[PBE0@PBE] tetragonal SrC2 [I4/mmm], +2% uniaxial strain along [110]: calculated E_g^dir = 4.509 eV
[PBE0@PBE] AlGa2N3 [P3m1, #156], ε_biax = +3% in the (0001) plane, all other strains zero: calculated energy band gap = 3.8 eV [expt.: AlGa2N3 (alloy, P63mc): band gap = 4.09 eV (film, photoluminescence peak)]
[PET-OMAD-S (machine-learned potential)] AgIr3 [P4/mmm, #123]: formation energy from the elements = 0.2 eV atom⁻¹
[PBE+D3(BJ)] brucite H2MgO2 [P-3m1, #164], at 6 GPa: calculated E_g^dir = 4.982 eV
[SevenNet-l3i5+D3(BJ) (machine-learned potential)] rutile O2Sn, at 8 GPa: cell volume per atom = 12 A^3/atom [expt.: O2Sn (P42/mnm) at ambient pressure: volume = 11.92 Å³/atom (diffraction)]
[PBEsol] BeZn2S2Se [P3m1]: a-axis lattice constant = 3.736 angstrom, c = 9.210 angstrom, crystal density = 4.218 g/cm3, avg. NN distance r_NN = 2.231 angstrom, shortest Zn–neighbor distance in the first coordination shell = 2.303 angstrom, d_max from Zn to its first coordination shell = 2.419 angstrom
[PBEsol] rock-salt BaTe [Fm-3m, #225], ε_biax = +2% in the (001) plane, all other strains zero: calculated E_g^dir = 1.851 eV
[PET-OMat-S+D3(BJ) (machine-learned potential)] Ba2IP [R-3m, #166]: single-crystal elastic constant C44 = 17.66 GPa, polycrystalline Poisson's ratio ν (Hill average) = 0.272, longitudinal wave velocity of the polycrystalline aggregate = 3.199 km s⁻¹, polycrystalline shear wave velocity = 1.792 km s⁻¹, Θ_D (elastic) = 174.1 K
[HSE06] ZnTe [F-43m], +2% uniaxial strain along [111]: calculated energy band gap = 2.2 eV [expt.: unstrained ZnTe (zincblende, F-43m): band gap = 2.28 eV (300 K)]
[PBEsol] C2SiTi [R3m, #160], under biaxial strain of +1.5% in the (0001) plane: single-crystal elastic constant C33 = 348.8 GPa, single-crystal elastic constant C44 = 35.13 GPa, elastic strain energy = 6.234 meV per atom, mean in-plane stress (negative in compression) = 5.748 GPa, polycrystalline Poisson's ratio ν (Hill average) = 0.321, longitudinal wave velocity of the polycrystalline aggregate = 8.757 km s⁻¹
[PBEsol] AlB2-type B2Zr: a-axis lattice constant = 3.157 angstrom, c = 3.506 angstrom, crystal density = 6.191 g/cm3, avg. NN distance r_NN = 2.058 angstrom, avg. distance from Zr to its 12 NNs = 2.529 angstrom [expt.: a = 3.17, c = 3.532 Å (polycrystal, X-ray diffraction), density = 6.1 g/cm³ (hexagonal, hP3)]
[PBEsol] tetragonal C2Y, sheared by +1.5% between the [001] and [100] axes: lowest optical phonon frequency at Γ (imaginary shown as negative) = 339.9 cm-1
[PBEsol] AlBNP [P3m1, #156], -0.5% axial strain in the [1-100] direction: lowest optical phonon frequency at Γ (imaginary shown as negative) = 178.1 cm-1
[HSE06@PBE] HNSr2 [R-3m, #166]: calculated energy band gap = 2.9 eV
[AM05] Ag2AuIn [P-6m2, #187] (remark: doubtful: it includes the strain energy of another functional's geometry): formation energy from the elements = 0.0 eV atom⁻¹
[HSEsol] Ca2ZnN2 [I4/mmm], at 8 GPa: calculated energy band gap = 1.4 eV [expt.: Ca2ZnN2 (crystalline Ca2ZnN2, I4/mmm) at ambient pressure: band gap = 1.6 eV (powder)]